formula & symmetry & case & experimental value & theory & remark & result \\
\hline
Cs2PtF6 & P-3m1 & - & - & PET-MAD-S 1.6 (machine-learned potential) & - & mean atomic volume 18.7 Å³ per atom \\
trigonal TiW3S7Te & P3m1 & - & - & optB86b-vdW & - & mean atomic volume 19.0 Å³ per atom \\
UMn4Al8 & I4/mmm & - & - & HSE06 & doubtful: it includes the strain energy of another functional's geometry & heat of formation -0.09 eV/atom \\
orthorhombic Mn2Co3NiAu2N & Fmm2 & -1.5% equibiaxial strain in (001) & - & r2SCAN & - & mean atomic volume 12.1 Å³ per atom \\
tetragonal Nb-Au compound NbAu4 & I4/mmm & - & - & rMS-RPBEl & doubtful: it includes the strain energy of another functional's geometry & heat of formation -0.13 eV/atom \\
cubic Sc-Ni compound ScNi2 & Fd-3m & - & volume 13.84 Å³/atom (diffraction) & PET-OMAD-S (machine-learned potential) & - & mean atomic volume 13.2 Å³ per atom \\
tetragonal Hf-Pd-Cu compound HfPdCu & I4mm & - & - & WC & doubtful: it includes the strain energy of another functional's geometry & heat of formation -0.55 eV/atom \\
cubic perovskite BaZrO3 & - & - & volume 14.73 Å³/atom (diffraction) & PBEsol+U & - & mean atomic volume 14.6 Å³ per atom \\